orthorhombic perovskite lanthanum vanadite was studied in r²SCAN+D3(BJ) (remark: not the ground state), where its max. atomic spin moment m_s equals 1.591 μB. In the lab, it shows an ordered moment of 1.3 μB (distorted perovskite, for V, neutron scattering).
InSSbSe2 [#156] was studied in r²SCAN+D3(BJ), where its electron effective mass m* equals 0.18 m_0.
A sheet of Hf3S2Se8Ti2 [#12] (1 layer thick) was studied in r²SCAN+D3(BJ), where its ionization potential (IP) equals 5.75 eV.
W substituting for Ti in Ruddlesden-Popper Sr2TiO4 [I4/mmm] (1 in 9) was studied in PBEsol, where its substitution energy E_sub equals 3.54 eV.